## orthorhombic SnGeSe<sub>2</sub> (Pmc2<sub>1</sub>), 2D form, 3 layers
PBE0@PBE results
computed bandgap energy: 1.43 eV

## MoSi2-type Ti2Pd (I4/mmm)
AM05 results
remark: doubtful: it includes the strain energy of another functional's geometry
formation energy from the elements: -0.46 eV atom⁻¹

## rhombohedral Sn<sub>3</sub>SSe<sub>5</sub> (R3), 2D form, 2 layers
PBE+D3(BJ) results
avg. NN distance r<sub>NN</sub>: 2.667 Å
thickness between the outermost atoms: 9.203 Å
mean interlayer distance: 5.993 Å

## monoclinic Sn<sub>2</sub>S<sub>3</sub>Se (Cm), 2D form, 4 layers
r2SCAN+D3(BJ)-ATM results
remark: doubtful
average electron effective mass: 0.38 mₑ

## monoclinic Ga<sub>2</sub>AlAs<sub>3</sub> (Cm)
PBEsol results
computed maximum gap around the Fermi energy: 0.886 eV
computed HOMO-LUMO energy gap ΔE<sub>HL</sub>: 0.886 eV

## monoclinic LiCuAl<sub>10</sub>O<sub>16</sub> (P2/m)
PBEsol results
Li–neighbour distance averaged over the 6 closest atoms: 2.042 Å
Cu–neighbour distance averaged over the 6 closest atoms: 2.128 Å

## GaAl3O6 (R3), Sn substituting for Ga, 1 in 4
PET-OMat-S+D3(BJ) (machine-learned potential) results
substitution energy E<sub>sub</sub>: 2.47 eV

## hexagonal LiCl(10-10) surface (P6<sub>3</sub>mc), 10.2 Å film
LDA results
remark: doubtful: it includes the strain energy of another functional's geometry
surface energy: 0.28 J m⁻²

## fluorite-type CoSi<sub>2</sub>(111) surface, 12.4 Å film
SevenNet-l3i5 (machine-learned potential) results
surface energy: 1.34 J m⁻²

## ZrSiO4 (F-43m)
PW91 results
cell volume per atom: 23.9 Å3/atom
experiment: ZrSiO4 (I41/amd): volume = 10.94 Å³/atom (diffraction)

## trigonal AlInI<sub>6</sub>O<sub>18</sub> (P3)
PBE results
hole conductivity effective mass (directional harmonic mean): 2.916 mₑ
enthalpy of mixing ΔH<sub>mix</sub> from the P63 end members AlI<sub>3</sub>O<sub>9</sub> and InI<sub>3</sub>O<sub>9</sub>: 0.248 meV/atom

## chalcopyrite CuGaSe<sub>2</sub>(110) surface, 13.8 Å film
PBE results
electron affinity: 4.15 eV
experiment: CuGaSe2 (I-42d): electron affinity = 4 eV